Computed values

According to r²SCAN+U, LaAc3Fe4O12 (C2/m) has an atomic volume of 12.6 Å³/atom. At the r2SCAN level, MgAlO(PO4) (C2/c) shows an atomic volume of 10.1 Å³/atom. According to r²SCAN+rVV10, KAg3TiS4 (P-43m) has an atomic volume of 25.5 Å³/atom. At the r²SCAN+rVV10 level, Tl2ZnBr4 (P212121) shows an atomic volume of 32.3 Å³/atom. At the PBE level, B3C2N3 (R3m) shows an atomic volume of 5.9 Å³/atom. At the r2SCAN level, Os4Be2Si3 (R-3m) shows an atomic volume of 12.8 Å³/atom. At the r2SCAN level, Eu2OI2 (Ibam) shows an atomic volume of 30.8 Å³/atom. As measured, LuTaO4 (P2/c) has a volume of 11.92 Å³/atom (diffraction). At the HSE06 level, M-type lutetium orthotantalate (C2/c) shows an atomic volume of 11.9 Å³/atom.